{"compound": "NaAgTe", "space_group": "Pnma, No. 62", "method": "PBE", "cell volume per atom [Å3/atom]": 26}
{"compound": "Zn2Si2O3(PO4)2", "space_group": "C2, No. 5", "method": "r2SCAN", "cell volume per atom [Å3/atom]": 14}
{"compound": "CaPb2AuO6", "space_group": "Cmmm, No. 65", "method": "r2SCAN", "E_f [eV/atom]": -1.3}
{"compound": "KLi2Cu3As2", "space_group": "R-3m, No. 166", "system": "temperature: 600, bands: hse06, doping: 20", "method": "Boltzmann transport at a constant relaxation time (r²SCAN's bands fitted to HSE06's, with spin-orbit coupling)", "CRTA Seebeck coefficient α at a p-type carrier density of 10²⁰ cm⁻³ and 600 K [uV/K]": 143, "transport effective mass of holes for p = 10²⁰ cm⁻³ at 600 K [mₑ]": 0.47, "Fermi surface complexity factor at 600 K for a hole concentration of 10²⁰ cm⁻³": 1.5, "maximum p-type power factor at 600 K (τ = 10 fs) [μW/(cm K²)]": 13.3, "(S²σ)_max for hole doping along the highest-PF axis (CRTA, τ = 10 fs, T = 600 K) [μW/(cm K²)]": 17.7, "peak σS² along the most favourable axis relative to σS² along the least favourable axis at equal p-type doping (600 K)": 3.8}
{"compound": "Al8C3N4", "space_group": "R-3m", "method": "r²SCAN+rVV10", "E_f [eV/atom]": -0.9}
{"compound": "SiO2", "space_group": "Pna21", "method": "r²SCAN+rVV10", "cell volume per atom [Å3/atom]": 16, "measured": "SiO2 (P3121): volume = 12.56 Å³/atom (diffraction)"}
{"compound": "Ta4RuP", "space_group": "P4/mcc", "method": "isotropic Eliashberg theory in PBEsol", "isotropic Migdal–Eliashberg critical temperature [K]": 14.9}
{"compound": "BaSrS2", "space_group": "R-3m, No. 166", "system": "gap: HSE06, wavelength: 589, thickness: 500", "method": "r²SCAN with independent particles and HSE06's gap, where absorption reaches 1 per μm", "remark": "by direct transitions alone, 0.33 eV above the indirect gap", "photon energy at α = 1 × 10⁴ cm⁻¹ [eV]": 3.55}